Computed values

## H4La2S2Sr [I4/mmm, tetragonal], same cell size and shape as SrAc2S2H4
SOGGA results
lowest optical-branch frequency at the BZ center (negative for an imaginary mode): 70.31 cm⁻¹

## Ba2LaRuO6 [R-3], -0.75% biaxial strain in the (0001) plane
LDA results
remark: not the ground state
largest atomic spin magnetic moment: 1.840 Bohr magnetons
measured: unstrained Ba2LaRuO6 (P-1): ordered moment = 1.96 μB (powder, for Ru, neutron diffraction)

## Al4Co4TaTi [Cmmm, orthorhombic]
r²SCAN results
mass density: 7.090 g/cm^3
mean nearest-neighbour distance: 2.515 Å
cell parameter a: 4.024 Å
b-axis lattice constant: 16.56 Å
c: 4.025 Å
average distance between Ti and its 12 nearest neighbours: 2.841 Å

## AgFrO2 [Cmcm, orthorhombic]
GGA-PBEsol results
orientationally averaged electronic relative permittivity εr,∞: 4.180
zero-frequency electronic refractive index (directional average): 2.045

## AsInS4 [I-4, tetragonal]
GGA-PBEsol results
effective mass of electrons: 0.77 mₑ

## SrLaZn2Si2 [P-3m1]
MACE-MPA-0 (machine-learned potential) results
formation energy from the elements: -0.54 eV per atom

## MgNOSc [Pmma, orthorhombic]
HSE results
calculated min. direct gap: 3.339 eV

## ClF2Na3 [P-3m1, trigonal]
HSE results
formation energy from the elements: -2.46 eV per atom

## Ga3AlN3As [Pm]
r²SCAN results
calculated VBM–CBM gap: 0.00 eV

## HgLi2S3SeSi [Cm, monoclinic]
GGA-PBEsol results
lowest optical-branch frequency at the BZ center (negative for an imaginary mode): 46.80 cm⁻¹
orientationally averaged electronic relative permittivity εr,∞: 6.020
zero-frequency electronic refractive index (directional average): 2.454

## AuZn [P-6m2], on the lattice of AuAl
r²SCAN results
density of states N(E) averaged over approximately EF ± 0.2 eV: 0.374 states/eV per atom

## spinel zinc indate
SevenNet-0 (machine-learned potential) results
formation energy from the elements: -1.55 eV per atom